According to PBE, Zr2MoWSi8 [C222] has a volume of 15.1 Å³/atom.
At the MACE-MPA-0 (machine-learned potential) level, Li3FeN2 [Ibam] (P = 12 GPa) shows a volume of 8.3 Å³/atom.
At the r²SCAN level, ordered Cd0.2Zn0.8S [P3m1] shows a volume of 20.7 Å³/atom.
According to PET-OMat-S (machine-learned potential), SrCo2CO [Fmmm] (remark: doubtful: it relaxed to a cell whose proportions differ from the given one's by over 8%) has a volume of 15.8 Å³/atom.
At the PET-MAD-S 1.6 (machine-learned potential) level, CdMg5Te6 [C2] shows a volume of 27.2 Å³/atom.
At the PBEsol level, LiGaS2 [P-3m1] (-1.5% (0001) biaxial strain) shows a volume of 15.7 Å³/atom. In experiments on unstrained LiGaS2 (Pna21), the volume is 20.01 Å³/atom (diffraction).
According to LDA, ordered In0.5Al0.5P0.5As0.5 [R3m] has a volume of 23.6 Å³/atom.
At the PBEsol level, Ni2AuPb [Fm-3m] shows a volume of 15.0 Å³/atom.